First-principles data

Compound  Symmetry  Theory  Remark  Average sound velocity v$_m$ [km s⁻¹]  Maximum speed of sound in any direction [km s⁻¹]  Lowest elastic wave velocity along any direction [km s⁻¹]  Z$_{ac}$ (polycrystalline) [MRayl]  Minimum lattice thermal conductivity at 300 K (Cahill model) [W/m·K]  measured
Be2SiO4  R-3  r2SCAN  -  6.56  11.66  5.56  31.3  1.74  mean speed of sound 6.473 km/s (measured elastic constants)
HfTaWB$_2$  P4/mbm  r2SCAN  metallic, and in good metals electrons carry most of the heat  3.97  6.05  3.31  87.4  1.14  -